{"formula": "KGeI3", "sg": "R3m", "xc": "DFT (r2SCAN)", "hole effective mass (harmonic mean over directions) [m0]": 0.191}
{"formula": "cubic perovskite NbSrO3", "xc": "WC", "volume [Å³/atom]": 13.1, "experimental value": "NbSrO3 (Pnma): volume 13.07 Å³/atom (diffraction)"}